Simulation summary

Formula & Space group & Case & Method & Remark & Result & measured \\
\hline
InGa$_{2}$AlO$_{6}$ & R3 & neutral Ga monovacancy (site 1 of 2), 40-atom supercell & AM05 & - & total magnetic moment per cell 3 μB; maximum spin magnetic moment on a single atom 0.414 μB & - \\
FeI2 & P-3m1 & - & rev-vdW-DF2 & - & lattice parameter a 3.959 Å; lattice parameter c 6.625 Å & a = 4.04, c = 6.74 Å (CdI2 type) \\
NiAs-type CrSb & P63/mmc & (10-10) surface, 13.7 Å film & SevenNet-l3i5 (machine-learned potential) & - & E$_{surf}$ 0.95 J/m2 & - \\
Fe$_{6}$Sn$_{3}$SiGe$_{2}$ & P3m1 & - & PBE & - & calculated bandgap 0.00 eV & - \\
MnFe2Si & Fm-3m & (110) surface, 7.7 Å film & MACE-MPA-0 (machine-learned potential) & - & E$_{surf}$ 2.19 J/m2 & - \\
MoSi$_{3}$C$_{4}$ & P3m1 & (11$\bar{2}$0) face, 6.2 Å thick film & PBEsol & - & mean NN distance 1.839 Å; separation of the film's two opposite outermost atomic planes 4.821 Å; minimum atomic pair distance r$_{min}$ 1.775 Å & - \\
Y$_{2}$AlGaO$_{6}$ & R$\bar{3}$ & - & revPBE & doubtful: it includes the strain energy of another functional's geometry & formation energy referenced to the R$\bar{3}$c phases of YAlO$_{3}$ and YGaO$_{3}$ 3.158 meV/atom & - \\
Bi$_{2}$SbAsS$_{3}$Te$_{3}$ & - & two-dimensional (2D) nanosheet & MACE-MPA-0 (machine-learned potential) & doubtful: the cell and its end members may not have kept one structure & mixing energy relative to isostructural Bi$_{2}$Sb$_{2}$S$_{3}$Te$_{3}$ and Bi$_{2}$As$_{2}$S$_{3}$Te$_{3}$ sheets 4.725 meV/atom & - \\
ScCdInO$_{4}$ & R3m & (11$\bar{2}$0) face, 8.5 Å thick film & PBE0+D3(BJ)-ATM & - & electron affinity χ 2.83 eV & - \\
V$_{2}$TaMoSi$_{4}$ & Pmm2 & Zr dopant on a vanadium site (next to 6 Si, 4 Ta and 2 V), 25% Zr substitution & r2SCAN+D3(BJ)-ATM & - & average DOS within approximately ±0.4 eV of the Fermi level 0.526 states/eV per atom & - \\
LiOH & P4/nmm & - & r2SCAN+D3(BJ) & - & lattice parameter a 3.486 Å; crystallographic density D$_{x}$ 1.590 g/cm³; mean NN distance 1.285 Å & a = 3.55, c = 4.33 Å (PH4I type (B10)), density = 1.46 g/cm³ \\
cubic K2SiF6 & Fm-3m & - & PBEsol & - & lattice parameter a 8.072 Å; crystallographic density D$_{x}$ 2.781 g/cm³; mean NN distance 1.965 Å; minimum atomic pair distance r$_{min}$ 1.705 Å & a = 8.134 Å (298 K, diffraction), density = 2.665 g/cm³ (hieratite, synthetic) \\
Mo$_{3}$CrN$_{4}$ & P$\bar{6}$m2 & (11$\bar{2}$0) face, 7.0 Å thick film & LDA & doubtful & average DOS within approximately ±0.2 eV of the Fermi level 0.610 states/eV per atom & - \\
Si-I & - & (001) face, hydrogen-terminated film, 6.8 Å thick & HSE06 & - & electron affinity χ 3.36 eV & - \\
antifluorite Na$_{2}$Te & - & (111) face, 16.4 Å thick film & revPBE & - & electron affinity χ 1.60 eV & - \\
CrTiHfN$_{3}$ & Imm2 & (010) face, 8.6 Å thick film & r2SCAN & - & total magnetic moment per atom 0.40 μB/atom & - \\